DFT results

compound & symmetry & system & theory & cell volume per atom [Å^3/atom] & measured \\
\hline
Cs4H4SeS3 & Cm, No. 8 & - & r2SCAN & 32.0 & - \\
Al6PAs5 & C222, No. 21 & -1.5% (001) biaxial strain & PET-MAD-S 1.6 (machine-learned potential) & 22.1 & - \\
hcp aluminium & P63/mmc, No. 194 & -0.8% uniaxial strain parallel to [0001] & vdW-DF2 & 17.5 & unstrained Al (Fm-3m): volume = 16.60 Å³/atom (diffraction) \\
trigonal silver fulminate (AgNCO) & - & - & r2SCAN & 16.5 & volume = 16.27 Å³/atom (diffraction) \\